Task: estimate the DFT (PBE) result for TiMoN2 (space group P-6m2) (under 9 GPa pressure).
Answer: mean atomic volume 9.7 Å³ per atom

Q: What does DFT-LDA give for zinc-blende NbN (space group F-43m)?
A: The mean atomic volume is 13.0 Å³ per atom.
In experiments on NbN (Fm-3m), the volume is 10.57 Å³/atom (diffraction).